DFT results

When a thin (110)-oriented layer of BaVS3 (approximately 11 Å thick, with Te on the outermost S sites) is calculated with PBEsol+DMFT, the calculated band gap is 0.00 eV.

When a (1 0 0)-oriented orthorhombic TiTaMo3 surface (space group #42) (9.5-Å-thick slab) is calculated with DFT (PBEsol), the calculated band gap is 0.00 eV.

When a (1 0 0)-oriented tetragonal Ga2SbS4 surface (space group #87) (7.2-Å-thick slab) is calculated with rev-vdW-DF2, the calculated band gap is 0.00 eV.

When orthorhombic AgHS (space group #39) is calculated with r²SCAN+rVV10, the calculated band gap is 2.15 eV.

When a sheet of Mo3S2SeTe3 (space group Cm) (1 layer) is calculated with hybrid DFT (HSE06), the calculated band gap is 1.76 eV.

When a (10-10)-oriented hexagonal Mg5Bi surface (space group #189) (14.4-Å-thick slab) is calculated with hybrid DFT (HSE06), the calculated band gap is 0.00 eV.

When InP is calculated with hybrid DFT (HSE06), the calculated band gap is 1.43 eV. In experiments on InP (F-43m), the band gap is 1.3 eV (p-type).

When a (11-20)-oriented hexagonal NaLiO2 surface (space group #194) (6.6-Å-thick slab) is calculated with HISS, the calculated band gap is 4.61 eV.

We ran r²SCAN-L on 1T-NbS2 and found that its calculated band gap is 0.00 eV. In experiments on NbS2 (2H, P63/mmc), the band gap is 0 eV (a metal, no gap).

When a (10-10)-oriented hexagonal ScIrSn surface (space group #189) (6.5-Å-thick slab) is calculated with DFT (PBEsol), the calculated band gap is 0.00 eV.

When hexagonal Sr5CaSe6 (space group #189) is calculated with r²SCAN0, the calculated band gap is 3.57 eV.

When a (1 1 0)-oriented tetragonal ScTa4Fe5 surface (space group #123) (8.6-Å-thick slab) is calculated with HISS, the calculated band gap is 0.00 eV.

When CsCl-type TmCd is calculated with DFT (r2SCAN), the calculated band gap is 0.00 eV.

We ran HISS on a (1 0 0)-oriented monoclinic Cu2Ge3O8 surface (space group #12) (9.6-Å-thick slab) (remark: not the ground state) and found that its calculated band gap is 4.03 eV.

When monoclinic Ca3Ag6Sn4Si2 (space group #12) is calculated with HISS, the calculated band gap is 0.00 eV.

When tetragonal ScMn2Al4 (space group #139) is calculated with hybrid DFT (HSE06), the calculated band gap is 0.00 eV.

We ran hybrid DFT (HSE06) on tetragonal Sn2HgBi2 (space group #127) and found that its calculated band gap is 0.00 eV.

We ran DFT (PBEsol) on a (1 1 0)-oriented tetragonal V2Ir3Al surface (space group #123) (7.9-Å-thick slab) and found that its calculated band gap is 0.00 eV.

When monoclinic AuAg5Zn6 (space group #12) is calculated with hybrid DFT (HSE06), the calculated band gap is 0.00 eV.

When rhombohedral MgLa2HfO6 (space group #148) is calculated with HISS, the calculated band gap is 7.18 eV.

When rhombohedral BiAs3 (space group #166) is calculated with hybrid DFT (HSE06), the calculated band gap is 0.00 eV.

When a (1 0 0)-oriented tetragonal BaSr3Sb2O surface (space group #107) (5.0-Å-thick slab) is calculated with HISS, the calculated band gap is 1.22 eV.

When tetragonal CaNiO3 (space group #140) is calculated with vdW-DF2, the calculated band gap is 0.00 eV.

When orthorhombic RbO4Br (space group #62) is calculated with N12-SX, the calculated band gap is 5.91 eV.

We ran DFT (r2SCAN) on the (0001) surface of FePt3 (space group P63/mmc) (8.9 Å film) and found that its calculated band gap is 0.00 eV.

When Sc2Al3SiGe (space group Cm) is calculated with DFT-LDA, the calculated band gap is 0.00 eV.

When a (0 0 1)-oriented cubic NbGe surface (space group #198) (15.3-Å-thick slab) is calculated with hybrid DFT (HSE06), the calculated band gap is 0.00 eV.

When triclinic In5SnSb2AsTe (space group #1) is calculated with hybrid DFT (HSE06), the calculated band gap is 0.20 eV.

We ran r²SCAN+rVV10 on a two-dimensional crystal of monoclinic Mo2STe3 (space group #12) (3-layer stack) and found that its calculated band gap is 0.67 eV.

We ran hybrid DFT (HSE06) on the (11-20) surface of RaCa2As2 (space group P-3m1) (7.3 Å film) and found that its calculated band gap is 1.13 eV.

When hexagonal AgAlO2 (space group #194) is calculated with hybrid DFT (HSE06), the calculated band gap is 2.87 eV. When AgAlO2 (Pna21) is measured, the band gap is 2.8 eV (powder).

When a (0 1 0)-oriented orthorhombic HgZn2Te3 surface (space group #44) (13.2-Å-thick slab) is calculated with hybrid DFT (HSE06), the calculated band gap is 1.75 eV.